{"formula": "YAu2Si2", "sg": "I4/mmm", "xc": "optPBE-vdW", "volume per atom [Å3/atom]": 18.9}
{"formula": "L10 VIr", "sg": "P4/mmm", "xc": "OFR2", "calculated electronic band gap [eV]": 0.00}
{"formula": "PbCdSe2", "sg": "P3m1", "xc": "r2SCAN+rVV10", "volume per atom [Å3/atom]": 28.0}
{"formula": "AuAg2", "sg": "C2/m", "case": "(001) plane strained biaxially by -0.75%", "xc": "hybrid DFT (HSE06)", "N(E) within ~0.2 eV of EF [states/eV per atom]": 0.221, "energy difference ΔE with respect to the unstrained lattice [meV atom⁻¹]": 0.973, "direction-averaged in-plane stress σip (positive for tension) [GPa]": -1.216}
{"formula": "BaCu2GeS3Se", "sg": "P1", "case": "+2% biaxial strain in the (100) plane, other dimensions held", "xc": "DFT (r2SCAN)", "remark": "doubtful: two programs disagree under PBEsol", "energy difference ΔE with respect to the unstrained lattice [meV atom⁻¹]": 6.149}
{"formula": "B1 SrO", "case": "sheared by +2.4% between the [001] and [110] axes", "xc": "hybrid DFT (HSE06)", "calculated electronic band gap [eV]": 4.73, "experiment": "unstrained SrO (Fm-3m): band gap 5.7 eV"}
{"formula": "La3Al", "sg": "I4/mmm", "xc": "DFT-PBEsol", "remark": "doubtful", "c-axis Drude plasma frequency [eV]": 4.184}
{"formula": "Ta2WCo", "sg": "Fm-3m", "xc": "rSCAN", "net magnetic moment μ [μ_B/atom]": 0.27}
{"formula": "Na6OTe2", "sg": "P-3m1", "xc": "DSH", "calculated electronic band gap [eV]": 2.98}
{"formula": "Ga3AlPAs3", "sg": "Pmm2", "xc": "DFT (r2SCAN)", "volume per atom [Å3/atom]": 22.1}
{"formula": "InGaN2", "sg": "P3m1", "case": "-3% uniaxial strain along [0001]", "xc": "PET-OMAD-S (machine-learned potential)", "volume per atom [Å3/atom]": 13.3}
{"formula": "β-oxalic acid (C2H2O4)", "case": "pressurized to 1 GPa", "xc": "rVV10", "calculated electronic band gap [eV]": 3.14}
{"formula": "YScIn2N4", "sg": "R-3m", "xc": "DFT-PBEsol", "formation energy from the elements [eV atom⁻¹]": -0.90}
{"formula": "ZrPt3S8", "sg": "P-3m1", "xc": "hybrid DFT (HSE06)", "effective mass of electrons [m₀]": 0.61}
{"formula": "delafossite YCuO2", "sg": "R-3m", "case": "+4.5% shear strain between [11-20] and [1-100]", "xc": "DFT-PBEsol", "calculated electronic band gap [eV]": 2.51, "experiment": "unstrained YCuO2 (phase not stated): optical gap 3.5 eV"}
{"formula": "CrSnO2", "sg": "P63/mmc", "case": "+0.75% biaxial strain in the (11-20) plane", "xc": "DFT (r2SCAN)", "lattice parameter a [Å]": 3.071, "lattice parameter c [Å]": 13.19, "density ρ [g/cm³]": 6.292, "average nearest-neighbour interatomic distance [Å]": 2.093, "smallest first-neighbour distance of chromium [Å]": 2.020, "longest Cr–neighbour distance in the first coordination sphere [Å]": 2.030}
{"formula": "GaAlAs2", "sg": "R-3m", "xc": "DFT (r2SCAN)", "lowest zone-center optical phonon frequency (negative if imaginary) [cm^-1]": 79.66}
{"formula": "Na2In3Br2Cl3", "sg": "Cm", "xc": "DFT-PBEsol", "isotropic aggregate VS [km/s]": 1.278, "θD from the mean sound velocity [K]": 139.9}
{"formula": "BeSnP2", "sg": "I-42d", "xc": "PET-OMAD-S (machine-learned potential)", "bulk modulus K [GPa]": 76}
{"formula": "wurtzite BeTe", "xc": "PET-OMat-S (machine-learned potential)", "average lattice thermal conductivity at room temperature [W/(m K)]": 61.33, "lattice contribution to the thermal conductivity normal to the c axis at room temperature [W/(m K)]": 62.44, "lattice thermal conductivity κL along c at room temperature [W/(m K)]": 59.10, "isotropic average of the lattice thermal conductivity tensor at room temperature in the absence of isotopic disorder [W/(m K)]": 118.1}
{"formula": "Ni2In-type CaH2", "sg": "P63/mmc", "case": "started as P63/mmc", "xc": "DFT (r2SCAN)", "density ρ [g/cm³]": 2.090, "average nearest-neighbour interatomic distance [Å]": 2.322, "lattice parameter a [Å]": 3.806, "lattice parameter c [Å]": 5.333, "minimum nearest-neighbour distance for Ca [Å]": 2.197, "experiment": "CaH2 (orthorhombic, Pnma): density 1.9 g/cm³ (calculated from unit cell)"}
{"formula": "La2CN2O2", "sg": "P-3m1", "case": "on the lattice of Y2CN2O2", "xc": "hybrid DFT (HSE06)", "calculated smallest valence-to-conduction band gap at the same k-point [eV]": 5.600}
{"formula": "Pb2Cd3SSe4", "sg": "Imm2", "xc": "optB86b-vdW", "remark": "doubtful: it includes the strain energy of another functional's geometry", "formation energy from the elements [eV atom⁻¹]": -0.51}
{"formula": "Rh2In2Sn", "sg": "P-3m1", "case": "+3% biaxial strain in the (0001) plane", "xc": "DFT-PBEsol", "N(E) within ~0.2 eV of EF [states/eV per atom]": 0.498, "energy difference ΔE with respect to the unstrained lattice [meV atom⁻¹]": 24.86, "direction-averaged in-plane stress σip (positive for tension) [GPa]": 6.740}
{"formula": "NbNiGe", "sg": "F-43m", "xc": "DFT (r2SCAN)", "N(E) within ~0.2 eV of EF [states/eV per atom]": 0.904, "Fermi-surface average of vF [10⁵ m/s]": 3.094, "Drude plasma energy ħω_p averaged over directions [eV]": 4.141, "direction-averaged ρλ [10⁻¹⁶ Ω m²]": 9.729}
{"formula": "GaB2Sb3", "sg": "P3m1", "xc": "HSE12", "remark": "doubtful", "calculated smallest valence-to-conduction band gap at the same k-point [eV]": 0.701}
{"formula": "Si3C2Ge", "sg": "Cm", "xc": "DFT (r2SCAN)", "lattice parameter a [Å]": 5.741, "b-axis length [Å]": 3.321, "lattice parameter c [Å]": 8.795, "density ρ [g/cm³]": 3.583, "average nearest-neighbour interatomic distance [Å]": 1.949, "avg. distance from Ge to its 3 NNs [Å]": 2.043}
{"formula": "V2Pt3Zn", "sg": "P4/mmm", "case": "+1.5% [001] uniaxial strain", "xc": "hybrid DFT (HSE06)", "lowest zone-center optical phonon frequency (negative if imaginary) [cm^-1]": 64.81}
{"formula": "Mg2Pb2SnS5", "sg": "R3m", "xc": "HISS", "volume per atom [Å3/atom]": 22.4}
{"formula": "NiAlSn", "sg": "F-43m", "xc": "DFT-PBEsol", "remark": "without LO-TO splitting", "ω_max(Γ) [cm^-1]": 248}
{"formula": "MgCd4Se3S2", "sg": "C2", "xc": "hybrid DFT (HSE06)", "formation energy from the elements [eV atom⁻¹]": -0.91}
{"formula": "Nb4VRu", "sg": "P4/mmm", "xc": "SevenNet-0 (machine-learned potential)", "arithmetic mean of the Voigt and Reuss shear moduli [GPa]": 19.77, "aggregate Young's modulus Y (VRH) [GPa]": 57.32, "elastic constant C11 [GPa]": 228.3, "elastic constant C12 [GPa]": 184.1, "elastic constant C13 [GPa]": 173.4, "elastic constant C33 [GPa]": 201.3}